DFT results

Calculations on K2HgSnSSe3 (Cm) with PET-OMAD-S (machine-learned potential) yield a lowest optical phonon at the zone centre (negative if imaginary) of 44.70 cm⁻¹. Calculations on TaNi2B2 (I4/mmm) (same cell size and shape as HfNi2B2) with r2SCAN yield a density of states within about 0.2 eV of the Fermi level of 0.613 states/eV per atom, a Drude plasma energy (mean over directions) of 5.201 eV, a Drude plasma energy (in the basal plane) of 4.069 eV, a Drude plasma energy (along c) of 6.931 eV, a resistivity times mean free path, ρλ (mean over directions) of 9.170 10⁻¹⁶ Ω m² and a resistivity times mean free path, ρλ (in the basal plane) of 14.28 10⁻¹⁶ Ω m². With PBEsol, we obtain for Sn2PtSe3S3 (P1) (remark: doubtful: it includes the strain energy of another functional's geometry) an energy of formation of -0.4 eV/atom. With HSEsol, we obtain for CaRu2Sb2 (I4/mmm) a computed band gap of 0.0 eV. Calculations on LaGa6Si (P4/mmm) with PBEsol yield a lowest optical phonon at the zone centre (negative if imaginary) of 45.88 cm⁻¹, a resistivity from phonons at 300 K (in the basal plane) of 15.62 μΩ cm, a resistivity from phonons at 300 K (along c) of 73.12 μΩ cm, an electron-phonon coupling constant λ of 0.765 and an electrons' mean free path at 300 K of 5.528 nm. Calculations on ZrTi2InC (P4/mmm) with PBEsol yield a volume of 16 Å³/atom. With PBEsol, we obtain for ordered Ti0.5Zr0.5Cu (P4mm) (remark: without LO-TO splitting) a top optical phonon of 272 cm-1. With PBEsol, we obtain for Ti2CuB2 (P4/mbm) a phonon-limited resistivity at 300 K of 41 μΩ cm. Calculations on ZrRuIrSi2 (I-4m2) with PBEsol yield a bulk modulus of 215 GPa. With PBEsol, we obtain for BaMgZnSe3 (Cmcm) a mean electron mass of 0.37 m_e. Calculations on ilmenite CdSnO3 (R-3) (+2.4% (10-10) biaxial strain, out-of-plane dimension fixed) with PBEsol (remark: without LO-TO splitting) yield a top optical phonon of 562 cm-1. As measured, unstrained Fe (Im-3m) has a volume of 11.64 Å³/atom (10 K, diffraction). With r2SCAN-L, we obtain for hcp Fe (P63/mmc) (+1.5% isotropic strain within the (11-20) plane) a volume of 10 Å³/atom. Calculations on Na3VO4 (P-43m) with r2SCAN yield a volume of 15 Å³/atom. With PBEsol+D3(BJ), we obtain for GaAl6Sb7 (R3m) a volume of 28 Å³/atom. With r2SCAN, we obtain for Cd2SnGeN4 (I-4) a lowest optical phonon at the zone centre (negative if imaginary) of 110.1 cm⁻¹. Calculations on ZnAl2SnN4 (I-4) with r2SCAN yield a volume of 12 Å³/atom.